When unstrained BP (F-43m) is measured, the Poisson's ratio is 0.19. wurtzite boron monophosphide (P6$_3$mc) (uniaxially strained by +3% along [0001]) was studied in DFT (PBEsol), where its elastic constant C33 equals 395.6 GPa, its elastic constant C44 equals 129.8 GPa, its energy relative to the unstrained cell equals 14.02 meV/atom, its uniaxial stress, positive in tension equals 12.66 GPa, its Poisson's ratio (Hill average) equals 0.114 and its longitudinal speed of sound in a polycrystal equals 11.13 km/s.
Within DFT (PBEsol), HfTa$_2$C$_3$ (I4/mmm) is found to have an elastic constant C33 of 709.7 GPa, an elastic constant C44 of 189.4 GPa, a Drude plasma energy (mean over directions) of 6.779 eV, a Drude plasma energy (in the basal plane) of 6.656 eV, a Drude plasma energy (along c) of 7.019 eV and a resistivity times mean free path, ρλ (mean over directions) of 9.137 10⁻¹⁶ Ω m².
Within DFT (PBEsol), α-molybdenum diboride (P6/mmm) is found to have an elastic constant C33 of 430.5 GPa, an elastic constant C44 of 153.6 GPa, a highest zone-centre vibration of the computed cell of 870.4 cm⁻¹, a Poisson's ratio (Hill average) of 0.271, a longitudinal speed of sound in a polycrystal of 8.562 km/s and a transverse speed of sound in a polycrystal of 4.798 km/s.
Within r2SCAN meta-GGA, W$_3$Re$_2$ (R-3m) is found to have an elastic constant C33 of 600.1 GPa, an elastic constant C44 of 164.2 GPa, a Drude plasma energy (mean over directions) of 7.877 eV, a Drude plasma energy (in the basal plane) of 8.030 eV, a Drude plasma energy (along c) of 7.562 eV and a resistivity times mean free path, ρλ (mean over directions) of 6.319 10⁻¹⁶ Ω m².
Experimentally, SiC (3C, F-43m) has a Debye temperature of 1200 K. Experimentally, SiC (phase not stated) has a Poisson's ratio of 0.19 (bulk value), a longitudinal speed of sound of 11.99 km/s (ceramic, armour-grade tile, density 3.152 g/cm3, ultrasonic) and a transverse speed of sound of 7.52 km/s (ceramic, 293 K, sintered). SiC (carborundum) (P3m1) was studied in DFT (PBEsol), where its elastic constant C33 equals 501.5 GPa, its elastic constant C44 equals 129.4 GPa, its Poisson's ratio (Hill average) equals 0.180, its longitudinal speed of sound in a polycrystal equals 11.76 km/s, its transverse speed of sound in a polycrystal equals 7.347 km/s and its elastic Debye temperature equals 1092 K.
Within DFT (PBEsol), Ni$_3$AgIn$_2$ (P-6m2) is found to have an elastic constant C33 of 214.2 GPa, an elastic constant C44 of 40.00 GPa, a Drude plasma energy (mean over directions) of 4.106 eV, a Drude plasma energy (in the basal plane) of 3.746 eV, a Drude plasma energy (along c) of 4.745 eV and a resistivity times mean free path, ρλ (mean over directions) of 13.43 10⁻¹⁶ Ω m².
As measured, BaMoO4 (I41/a) has a Debye temperature of 295 K (calorimetric, relaxation calorimetry at very low temperatures). scheelite-type barium molybdate(VI) (I4$_1$/a) was studied in DFT (PBEsol), where its elastic constant C33 equals 84.03 GPa, its elastic constant C44 equals 27.90 GPa, its Poisson's ratio (Hill average) equals 0.325, its longitudinal speed of sound in a polycrystal equals 4.389 km/s, its transverse speed of sound in a polycrystal equals 2.237 km/s and its elastic Debye temperature equals 294.1 K.
Measurements on SiO2 (P41212) at ambient pressure find a C33 of 42.4 GPa (single crystal, Brillouin scattering) and a C44 of 67.2 GPa (single crystal, Brillouin scattering). Measurements on SiO2 (amorphous) at ambient pressure find a transverse speed of sound of 3.75 km/s (approximate). Measurements on SiO2 (cristobalite, P41212) at ambient pressure find a Debye temperature of 475 K (low-temperature limit). Measurements on SiO2 (quartz, P3121) at ambient pressure find a longitudinal speed of sound of 5736 m/s. Measurements on SiO2 (α-cristobalite, P41212) at ambient pressure find a Poisson's ratio of -0.16 (average over directions). α-cristobalite silicon(IV) oxide (at 6 GPa) was studied in DFT (PBEsol), where its elastic constant C33 equals 69.20 GPa, its elastic constant C44 equals 70.53 GPa, its Poisson's ratio (Hill average) equals 0.151, its longitudinal speed of sound in a polycrystal equals 5.839 km/s, its transverse speed of sound in a polycrystal equals 3.744 km/s and its elastic Debye temperature equals 542.3 K.
Within DFT (PBEsol), Ru$_2$Ti$_3$ (I4/mmm) is found to have an elastic constant C33 of 340.6 GPa, an elastic constant C44 of 91.27 GPa, a Drude plasma energy (mean over directions) of 3.954 eV, a Drude plasma energy (in the basal plane) of 4.657 eV, a Drude plasma energy (along c) of 1.882 eV and a resistivity times mean free path, ρλ (mean over directions) of 14.21 10⁻¹⁶ Ω m².
Within r2SCAN meta-GGA, NiAgCu$_2$ (P4/mmm) is found to have an elastic constant C33 of 182.1 GPa, an elastic constant C44 of 83.75 GPa, a Drude plasma energy (mean over directions) of 5.961 eV, a Drude plasma energy (in the basal plane) of 5.832 eV, a Drude plasma energy (along c) of 6.212 eV and a resistivity times mean free path, ρλ (mean over directions) of 9.195 10⁻¹⁶ Ω m².
Within DFT (PBEsol), Pb2ZnSTe2 (P-3m1) is found to have an elastic constant C33 of 79.87 GPa, an elastic constant C44 of 21.49 GPa, a Poisson's ratio (Hill average) of 0.354, a longitudinal speed of sound in a polycrystal of 3.173 km/s, a transverse speed of sound in a polycrystal of 1.508 km/s and an elastic Debye temperature of 168.4 K.
Within DFT (PBEsol), Ta$_2$MoN$_3$ (P-6m2) is found to have an elastic constant C33 of 760.1 GPa, an elastic constant C44 of 170.2 GPa, a Poisson's ratio (Hill average) of 0.263, a longitudinal speed of sound in a polycrystal of 6.935 km/s, a transverse speed of sound in a polycrystal of 3.932 km/s and an elastic Debye temperature of 595.8 K.